Computed values

| Compound | Symmetry | Case | Theory | Remark | Result | experimental value |
|---|---|---|---|---|---|---|
| In7GaWSe7 | P3m1 | - | rev-vdW-DF2 | - | cell volume per atom 27.6 A^3/atom | - |
| ZrW₂N₃ | #12 | - | GGA-PBE | - | cell volume per atom 10.9 A^3/atom | - |
| Sc₆MgCdC₂ | #225 | +3% biaxial strain in the (001) plane | GGA-PBEsol | - | density of states within about 0.2 eV of the Fermi energy 1.154 states/eV per atom; strain-induced change in total energy 13.31 meV/atom; average in-plane stress (tensile positive) 4.359 GPa | - |
| L11 PtCu | - | - | PET-MAD-S 1.6 (machine-learned potential) | - | relative energy E_rel (reference: P3m1 structure) -77.29 meV/atom | - |
| hexagonal-diamond germanium | - | +3.6% biaxial strain in the (0001) plane | GFN1-xTB (tight binding) | - | strain-induced change in total energy 25.37 meV/atom; average in-plane stress (tensile positive) 4.267 GPa | - |
| C15 HfZn₂ | #227 | - | DFT-LDA | - | density of states within about 0.2 eV of the Fermi energy 1.150 states/eV per atom | - |
| BaSnO₂ | #160 | - | GGA-PBE | - | a-axis length 4.206 Å; unit-cell parameter c 16.96 Å; ρ_calc 5.520 g/cm3; average nearest-neighbor distance 2.269 Å | - |
| germanium selenide | #186 | at 2 GPa | r2SCAN meta-GGA | - | cell volume per atom 27.1 A^3/atom | GeSe (Pnma) at ambient pressure: volume 22.91 Å³/atom (diffraction) |
| silver niobate | #148 | - | r2SCAN meta-GGA | - | ρ_calc 6.124 g/cm3; average nearest-neighbor distance 2.001 Å; a-axis length 5.359 Å; unit-cell parameter c 16.27 Å; shortest Ag–X distance (X any atom) 2.400 Å | AgNbO3 (perovskite type): density 6.782 g/cm³ (X-ray cell volume) |
| tetragonal copper(I) iodide | - | - | optB88-vdW | - | cell volume per atom 27.1 A^3/atom | CuI (F-43m): volume 29.08 Å³/atom (diffraction) |
| InGaAl₂S₆ | #8 | - | vdW-DF-cx | doubtful | mh* (harmonic average over directions) 1.027 mₑ | - |
| InAlO₃ | #167 | - | r2SCAN meta-GGA | - | theoretical energy gap 2.78 eV | - |
| Ta₃Zr₂C₃Si₂ | #160 | - | GGA-PBE | - | theoretical energy gap 0.00 eV | - |
| cubic magnesium stannide | - | - | r2SCAN meta-GGA | - | ρ_calc 3.614 g/cm3; average nearest-neighbor distance 2.923 Å; a-axis length 6.750 Å; average nearest-neighbor distance at the 8-coordinate Sn site 2.923 Å | density 3.57 g/cm³ (antifluorite), a = 6.78 Å (CaF2 type) |
| AuGaTe₂ | #156 | +2% biaxial strain in the (0001) plane, other dimensions held | PET-MAD-S 1.6 (machine-learned potential) | - | strain-induced change in total energy 9.130 meV/atom; average in-plane stress (tensile positive) 2.297 GPa | - |
| GeBi₃SbTe₇ | #156 | - | HSE06@PBE | - | theoretical energy gap 0.77 eV | - |
| AlP₂N₃ | #12 | +0.5% biaxial strain in the (001) plane | rev-vdW-DF2 | - | a-axis length 13.73 Å; lattice constant b 3.172 Å; unit-cell parameter c 7.992 Å; ρ_calc 2.957 g/cm3; average nearest-neighbor distance 1.719 Å; shortest N nearest-neighbour distance 1.660 Å | - |
| NaLiTiCoO₄ | #8 | +4.5% shear strain between [001] and [010] | GGA-PBE | - | strain-induced change in total energy 2.506 meV/atom; shearing stress (τ) 2.295 GPa | - |
| BaCaOS | #63 | - | MACE-MPA-0 (machine-learned potential) | - | formation energy per atom -2.29 eV atom⁻¹ | - |
| In₃AlN₄ | #156 | - | r2SCAN meta-GGA | - | elastic stiffness constant C13 98.86 GPa; elastic stiffness constant C33 286.4 GPa; elastic stiffness constant C44 55.12 GPa; Poisson's ratio (Hill) 0.315; Vickers hardness HV from an empirical formula 9.735 GPa; polycrystalline longitudinal sound velocity 6.201 km/s | - |
| CdZn₂S₃ | #156 | on the lattice of CdZn2Se3 | GLLB-SC | - | theoretical energy gap 2.47 eV | - |
| TiW | #166 | - | r2SCAN meta-GGA | - | density of states within about 0.2 eV of the Fermi energy 1.400 states/eV per atom; ⟨vF⟩ 3.867 10⁵ m/s | - |
| Pb₂CdWO₆ | #44 | - | LAK | doubtful | electron band mass 1.89 mₑ | - |
| wurtzite zinc oxide | #186 | - | PET-OMAD-S (machine-learned potential) | - | cell volume per atom 11.8 A^3/atom | volume 11.90 Å³/atom (293 K, diffraction) |